Computed values

| Compound | Symmetry | System | experiment | Functional | Computed band gap [eV] |
|---|---|---|---|---|---|
| Ga2MoO6 | P42/mnm | - | - | r2SCAN | 1.01 |
| W2SeTe3 | Pm | +3% uniaxial strain along [010], other dimensions held | - | rev-vdW-DF2 | 0.00 |
| M-YTaO4 | C2/c | - | optical gap 5.0 eV (single crystal, absorption edge from Tauc plots of polarized transmittance) | HSE06@PBE | 5.89 |
| MgZnO2 | P3m1 | -1.5% biaxial strain in the (0001) plane | MgZnO2 (alloy, P63mc): band gap 4.5 eV (film) | GW (G0W0 from PBEsol) | 3.62 |